{"formula": "SnSi4Ge5", "sg": "I-4", "xc": "HSE06@PBE", "calculated band gap [eV]": 1.06}
{"formula": "ScZnInO4 (scandium zinc indium oxide)", "sg": "R3m, rhombohedral", "case": "+0.5% biaxial strain in the (0001) plane", "xc": "TPSS", "calculated band gap [eV]": 1.92}
{"formula": "SnSSe", "sg": "P63mc, hexagonal", "xc": "GW (G₀W₀@PBE)", "remark": "doubtful: the step to a band edge, which was taken from another method's bands, may not hold here", "calculated band gap [eV]": 1.08, "observed": "SnSSe (alloy, P-3m1): band gap = 1.59 eV (nanostructure, diffuse reflectance)"}
{"formula": "Ti3CN2", "sg": "C2/m", "case": "-3% biaxial strain in the (001) plane, other dimensions held", "xc": "PBEsol", "calculated band gap [eV]": 0.00}